First-principles data

With r2SCAN, we obtain for Ca2NO3Ta (Cmcm, orthorhombic) (on the lattice of Sr2TaNO3) (remark: without LO-TO splitting) a top zone-centre optical mode of 1002 1/cm.

Calculations on AsMg2Na4Sb3Zn2 (Fmm2, orthorhombic) with HSE06 (remark: doubtful: the cell and its end members may not have kept one structure) yield an enthalpy of mixing ΔH_mix from the P-4m2 end members Na2MgZnAs2 and Na2MgZnSb2 of 1.576 meV atom⁻¹.

Calculations on intermetallic La10MgCd (I4/mmm, tetragonal) with PBEsol yield a crystallographic density Dx of 6.553 g/cm³, a mean nearest-neighbor separation of 3.477 Å, a lattice constant a of 5.226 Å, a lattice parameter c of 28.32 Å and a mean first-shell distance ⟨R⟩ for the La site of 3.622 Å.

With EAM (force field), we obtain for intermetallic Co2Ni3Ag (P4/mmm, tetragonal) (+0.75% biaxial strain in the (001) plane) a total energy per atom referenced to zero strain of 0.411 meV atom⁻¹ and a mean in-plane stress σ∥ (positive = tensile) of 0.738 GPa.

With HSE06, we obtain for the rubidium calcium fluoride Rb2CaF4 (I4/mmm, tetragonal) a formation energy per atom of -3.34 eV/atom.

Calculations on the barium strontium magnesium arsenide Ba2SrMg2As4 (C2/m, monoclinic) with r2SCAN+SOC yield a formation energy per atom of -1.21 eV/atom.

With SOGGA, we obtain for the strontium titanium zirconium oxide Sr2TiZrO6 (C2/m, monoclinic) a cell volume per atom of 12.7 Å3/atom.

Calculations on Hg4MgSTe4 (Imm2, orthorhombic) (-3% uniaxial strain along [001]) with PBEsol yield a cell volume per atom of 31.8 Å3/atom.

Calculations on SrSnO3 (R-3) with PBEsol yield a cell volume per atom of 14.7 Å3/atom. Experimentally, SrSnO3 (Pnma) has a volume of 13.07 Å³/atom (diffraction).

With MS0, we obtain for SnRuGe (F-43m) a cell volume per atom of 18.9 Å3/atom.

With HSE06, we obtain for CaCu2S4Si (I-42m, tetragonal) (+1.6% uniaxial strain along [100], other dimensions held) a calculated minimum direct band gap of 3.218 eV, a total energy per atom referenced to zero strain of 1.671 meV atom⁻¹ and a σ_uniaxial (tensile > 0) of 1.654 GPa.

With SevenNet-0 (machine-learned potential), we obtain for In5NP4 (R3m, rhombohedral) a polycrystalline shear modulus in the Voigt-Reuss-Hill approximation of 24.95 GPa, a Young's modulus (Voigt–Reuss–Hill average) of 65.98 GPa, an elastic stiffness coefficient c11 of 99.85 GPa, an elastic stiffness coefficient c12 of 48.60 GPa, an elastic stiffness coefficient c13 of 39.13 GPa and an elastic stiffness coefficient c33 of 104.3 GPa.

With r2SCAN+rVV10, we obtain for SSeSn2 (Pmc2_1, orthorhombic) a max. Γ phonon freq. (computed cell) of 271.9 1/cm.

With optPBE-vdW, we obtain for Ti4CuInN2 (P-6m2) a DOS near EF (about ±0.2 eV) of 0.673 states/eV per atom.

Calculations on gamma-TiAl (P4/mmm) (+3.6% shear strain between [001] and [110]) with PBEsol+DMFT yield a largest screened d-shell local moment in the paramagnetic phase of 0.300 μ_B, a max. instantaneous d moment of 1.660 μ_B and a quasiparticle mass renormalisation of 1.298.

With r2SCAN, we obtain for the lead hafnium zirconium oxide Pb2HfZrO6 (R3, rhombohedral) (remark: without LO-TO splitting) a top zone-centre optical mode of 663 1/cm.

With PET-OMat-S (machine-learned potential), we obtain for AsGa2In4P5 (P3m1, trigonal) a formation energy per atom of -0.25 eV/atom.

Calculations on Ga2SSe (R3m, rhombohedral) with HSE06+D3(BJ) yield a cell volume per atom of 22.2 Å3/atom.

With PBEsol, we obtain for intermetallic LuPd (Cmcm, orthorhombic) (remark: without LO-TO splitting) a top zone-centre optical mode of 159 1/cm.

With PET-MAD-S 1.6 (machine-learned potential), we obtain for intermetallic Zr2TiCu (P4_2/mmc, tetragonal) a polycrystalline shear modulus in the Voigt-Reuss-Hill approximation of 45.28 GPa, a Young's modulus (Voigt–Reuss–Hill average) of 118.7 GPa, an elastic stiffness coefficient c11 of 185.2 GPa, an elastic stiffness coefficient c12 of 60.64 GPa, an elastic stiffness coefficient c13 of 71.36 GPa and an elastic stiffness coefficient c33 of 166.6 GPa.

With PBEsol, we obtain for the lithium iron fluoride LiFeF6 (R-3, rhombohedral) (on the lattice of LiOsF6) a lowest Γ-point phonon frequency excluding acoustic modes (imaginary reported as negative) of 41.96 1/cm.

Calculations on the sodium bismuth hafnium oxide NaBiHf2O6 (R3, rhombohedral) with HSE06 yield a lattice constant a of 5.704 Å, a lattice parameter c of 14.34 Å, a crystallographic density Dx of 8.442 g/cm³ and a mean nearest-neighbor separation of 2.110 Å.

With rev-vdW-DF2, we obtain for Al2As3In2P (P-4m2, tetragonal) a lowest Γ-point phonon frequency excluding acoustic modes (imaginary reported as negative) of 57.89 1/cm.

Calculations on Ca2MgNSb (P4/mmm, tetragonal) with r2SCAN (remark: without LO-TO splitting) yield a top zone-centre optical mode of 449 1/cm.

With PBEsol, we obtain for BiIn4Sb2Se (I-42m, tetragonal) a transverse wave speed cT in a polycrystalline solid of 1.336 km s⁻¹ and a Debye temperature from elastic constants of 136.9 K.

Calculations on N4Nb4O3S (P1, triclinic) with PBEsol yield a cell volume per atom of 11.4 Å3/atom.

Calculations on SrZrPt2 (P4/mmm) with HSE06 (remark: without LO-TO splitting) yield a top zone-centre optical mode of 191 1/cm.

With HSE12s, we obtain for intermetallic W2IrCu (I4/mmm, tetragonal) a DOS near EF (about ±0.2 eV) of 0.855 states/eV per atom and a mean carrier speed at the Fermi energy of 3.901 10⁵ m/s.

Calculations on W2SnS3Se3 (Cm) (+1.6% biaxial strain in the (001) plane, other dimensions held) with PET-OMat-S+D3(BJ) (machine-learned potential) yield a total energy per atom referenced to zero strain of 5.080 meV atom⁻¹ and a mean in-plane stress σ∥ (positive = tensile) of 2.343 GPa.

With HSE06+D3(BJ), we obtain for the tin telluride SnTe2 (R-3m, rhombohedral) (on the lattice of TiTe2) (remark: without LO-TO splitting) a top zone-centre optical mode of 157 1/cm.

With PET-MAD-S 1.6 (machine-learned potential), we obtain for Sr2Ag2HfSe5 (C2/m) a bulk elastic modulus of 57 GPa.

Calculations on Ba2F2OSe2Zn2 (I4/mmm, tetragonal) with PBEsol yield a cell volume per atom of 18.7 Å3/atom.